{"compound": "Na₂ZnCl₄", "space_group": "Cmmm", "method": "r2SCAN", "ρ_calc [g/cm3]": 2.540, "average nearest-neighbor distance [angstrom]": 2.560, "unit cell dimension a [angstrom]": 8.058, "b [angstrom]": 11.00, "c lattice constant [angstrom]": 3.734, "avg. NN distance at the Zn site (6 neighbors) [angstrom]": 2.497}
{"compound": "Nb₄Cr", "space_group": "R-3m", "method": "PBEsol", "bulk modulus [GPa]": 193}
{"compound": "TaHfInC", "space_group": "P-6m2", "method": "HSE06", "mean atomic volume [Å^3/atom]": 16.3}
{"compound": "SnB2TiS6", "space_group": "R-3", "system": "-0.5% biaxial strain in the (0001) plane", "method": "HSE06", "mean atomic volume [Å^3/atom]": 20.2}
{"compound": "Mg₄Pt₃AuGa₂", "space_group": "C2", "system": "(001) biaxial strain, ε = +2%", "method": "PBEsol", "remark": "without LO-TO splitting", "maximum zone-center phonon frequency (no LO-TO splitting) [cm^-1]": 281}
{"compound": "BaMgO₂", "space_group": "P4/nmm", "method": "LDA", "electron effective mass m* [mₑ]": 0.47}
{"compound": "TiMoRu₆", "space_group": "P4/mmm", "method": "PBEsol", "unit cell dimension a [angstrom]": 3.808, "c lattice constant [angstrom]": 7.620, "ρ_calc [g/cm3]": 11.27, "average nearest-neighbor distance [angstrom]": 2.682}
{"compound": "TaF4", "space_group": "I4/mmm", "system": "-3% biaxial strain in the (001) plane, other dimensions held", "method": "vdW-DF3-opt1", "calculated VBM–CBM gap [eV]": 0.00}
{"compound": "GeSe", "space_group": "I4/m", "method": "optB86b-vdW", "calculated VBM–CBM gap [eV]": 0.89, "experiment": "GeSe (orthorhombic, Pnma): band gap 1.16 eV"}
{"compound": "MgScNi", "space_group": "I4mm", "method": "PBEsol", "remark": "without LO-TO splitting", "maximum zone-center phonon frequency (no LO-TO splitting) [cm^-1]": 282}
{"compound": "NaHgSbO₄", "space_group": "I-4", "method": "HSE12s", "remark": "doubtful: it relaxed to a cell whose proportions differ from the given one's by over 8%", "mean atomic volume [Å^3/atom]": 18.8}
{"compound": "YCuGa₅", "space_group": "P4/mmm", "method": "MACE-MPA-0 (machine-learned potential)", "second-order elastic constant C44 [GPa]": 36.49, "VRH Poisson's ratio": 0.274, "vL (polycrystal) [km/s]": 4.301, "transverse elastic wave velocity in the polycrystal [km/s]": 2.401, "Debye temperature from elastic wave velocities [K]": 301.6}
{"compound": "NaYOsH₆", "space_group": "F-43m", "system": "12 GPa", "method": "r2SCAN", "remark": "without LO-TO splitting", "maximum zone-center phonon frequency (no LO-TO splitting) [cm^-1]": 2061}
{"compound": "In₂AgZn", "space_group": "Pm", "method": "r2SCAN", "min. optical phonon freq. at Γ (imag. as negative) [cm^-1]": 57.41}
{"compound": "HgZnSe₂", "space_group": "Cm", "system": "2 GPa", "method": "r2SCAN+SOC", "calculated VBM–CBM gap [eV]": 0.38}
{"compound": "SnGe₃Si₆", "space_group": "Imm2", "system": "(100) biaxial strain, ε = +3%", "method": "PBEsol", "min. optical phonon freq. at Γ (imag. as negative) [cm^-1]": 54.52}
{"compound": "SrCuAgPbSSe₃", "space_group": "P1", "method": "r2SCAN", "formation energy per atom [eV atom⁻¹]": -0.73}
{"compound": "ZrSn2S2Se4", "space_group": "P3m1", "method": "HSE06", "calculated VBM–CBM gap [eV]": 1.00}
{"compound": "MgPb₂SnSeS₃", "space_group": "Pm", "method": "BLYP", "harmonic mean of the directional hole effective masses [mₑ]": 0.372}
{"compound": "γ′-Ni3Al", "space_group": "Pm-3m", "system": "-1% uniaxial strain along [001]", "method": "r2SCAN", "mean atomic volume [Å^3/atom]": 10.9}
{"compound": "H₃OBr", "space_group": "R3m", "method": "SevenNet-0+D3(BJ) (machine-learned potential)", "mean atomic volume [Å^3/atom]": 13.7}
{"compound": "B3PAsSb", "space_group": "P3m1", "method": "r2SCAN", "ρ_calc [g/cm3]": 4.976, "average nearest-neighbor distance [angstrom]": 2.048, "unit cell dimension a [angstrom]": 3.442, "c lattice constant [angstrom]": 8.459, "avg. NN distance at the B site (4 neighbors) [angstrom]": 2.112}
{"compound": "Pb2HgZn3O6", "space_group": "P3m1", "method": "r2SCAN", "electron effective mass m* [mₑ]": 0.19}
{"compound": "KNa₂ZnH₅", "space_group": "Immm", "system": "(001) biaxial strain, ε = -1%", "method": "PBEsol+D3", "elastic strain energy [meV atom⁻¹]": 0.955, "⟨σ∥⟩ (tension positive) [GPa]": -0.767}
{"compound": "Ba₂SrCa", "space_group": "Pmmm", "method": "PBEsol", "mean atomic volume [Å^3/atom]": 51.1}
{"compound": "Ta₃Fe₃Ni₃AlGa₂", "space_group": "Imm2", "method": "HISS", "calculated VBM–CBM gap [eV]": 0.00}
{"compound": "Ca₂PtPd", "space_group": "P4/mmm", "method": "HSE12s", "Debye temperature from elastic wave velocities [K]": 221.7}
{"compound": "Cd4SSe3", "space_group": "R3m", "system": "+2% biaxial strain in the (0001) plane, other dimensions held", "method": "r2SCAN+D3(BJ)", "calculated Eg^dir [eV]": 1.044}
{"compound": "Ti2SnC", "space_group": "R3m", "system": "on the lattice of Ti2GaC", "method": "HSE06", "remark": "without LO-TO splitting", "maximum zone-center phonon frequency (no LO-TO splitting) [cm^-1]": 690}
{"compound": "MgCdPbZnSe₄", "space_group": "I-4", "method": "HSE12s", "calculated VBM–CBM gap [eV]": 1.91}
{"compound": "Fr₂KLuI₆", "space_group": "Fm-3m", "method": "PET-MAD-S 1.6 (machine-learned potential)", "remark": "without LO-TO splitting", "maximum zone-center phonon frequency (no LO-TO splitting) [cm^-1]": 136}
{"compound": "2H-WSe₂", "system": "(0001) biaxial strain, ε = +4.5%", "method": "rVV10", "min. optical phonon freq. at Γ (imag. as negative) [cm^-1]": 19.69, "mean phonon thermal conductivity κph at a temperature of 300 K [W m-1 K-1]": 23.73, "basal-plane (⊥ c) lattice thermal conductivity at T = 300 K [W m-1 K-1]": 34.28, "κL,c(300 K) [W m-1 K-1]": 2.634, "orientation-averaged phonon thermal conductivity at 300 K for isotopically pure material [W m-1 K-1]": 24.94, "experiment": "unstrained WSe2 (P63/mmc): thermal conductivity 40 W/(m K) (in the basal plane, 295 K, time-domain thermoreflectance), thermal conductivity 2 W/(m K) (along c, bulk)"}